| Compound | Symmetry | Case | Functional | Remark | Bulk modulus [GPa] | measured |
|---|---|---|---|---|---|---|
| ordered In0.5Ga0.5As | No. 156 | 3/3 SL | MACE-MPA-0+D3(BJ) (machine-learned potential) | - | 60 | - |
| ordered Sn0.5Ge0.5SiC | No. 25 | 2/2 SL | PET-OMat-S (machine-learned potential) | - | 112 | - |
| wurtzite MgS | P63mc | - | DFT-PBEsol | - | 58 | MgS (Fm-3m): bulk modulus 78.9 GPa (powder, high-pressure equation of state) |
| wurtzite indium phosphide | - | - | DFT-r2SCAN | - | 68 | InP (F-43m): bulk modulus 71 GPa (from measured elastic constants) |
| AgGaSeS | Pmm2 | 1 + 1 superlattice | DFT-r2SCAN | - | 63 | - |
| Y2MoO2 | No. 139 | - | SevenNet-0 (machine-learned potential) | - | 64 | - |
| ordered Ba0.5Sr0.5O2 | No. 2 | 2/2 SL | MACE-MPA-0 (machine-learned potential) | - | 73 | - |
| YAuCd | No. 123 | - | PET-OMat-S (machine-learned potential) | - | 73 | - |
| Sc3Ru2Fe | No. 65 | - | PET-OMat-S (machine-learned potential) | - | 98 | - |
| Rb2SrCaP2 | P-4m2 | - | PET-OMat-S (machine-learned potential) | - | 21 | - |
| AgAuAl2 | No. 6 | 1/1 SL | MACE-MPA-0 (machine-learned potential) | - | 90 | - |
| TiMoCN | P-3m1 | - | PET-OMat-S (machine-learned potential) | - | 275 | - |
| OsRuAl4 | Pmc21 | 1 + 1 superlattice | DFT-PBEsol | - | 182 | - |
| ordered Hf0.5Zr0.5NiAuSi2 | No. 115 | 1/1 SL | DFT-PBEsol | - | 173 | - |
| zirconium germanate (ZrGeO4) | No. 141 | - | DFT-PBEsol | - | 205 | ZrGeO4 (I41/a): bulk modulus 238 GPa (high-pressure angle-dispersive powder X-ray diffraction) |
| Al2NbVO8 | No. 216 | 1/1 SL | PET-MAD-S 1.6 (machine-learned potential) | - | 193 | - |
| TaNbB3 | Amm2 | 1 + 1 superlattice | PET-OMat-S (machine-learned potential) | - | 276 | - |
| ordered Mg0.25Cd0.25Zn0.25Hg0.25Se | No. 6 | 2/2 SL | PET-OMAD-S (machine-learned potential) | - | 51 | - |
| MnPtNi2 | No. 119 | - | SevenNet-0 (machine-learned potential) | not the ground state | 128 | - |
| NaLiCa2Cl6 | R3 | 1 + 1 superlattice | MACE-MPA-0 (machine-learned potential) | - | 24 | - |
| ordered CoVSe1.5S1.5 | No. 2 | 2/2 SL | MACE-MPA-0 (machine-learned potential) | - | 67 | - |
| ordered RbAlAs0.5P0.5 | No. 13 | 2/2 SL | PET-OMat-S+D3(BJ) (machine-learned potential) | - | 31 | - |
| Ti2Pt | No. 139 | - | EAM (force field) | - | 148 | - |
| ordered TiFe2Al0.5Ga0.5 | No. 51 | 2/2 SL | PET-OMat-S (machine-learned potential) | - | 150 | - |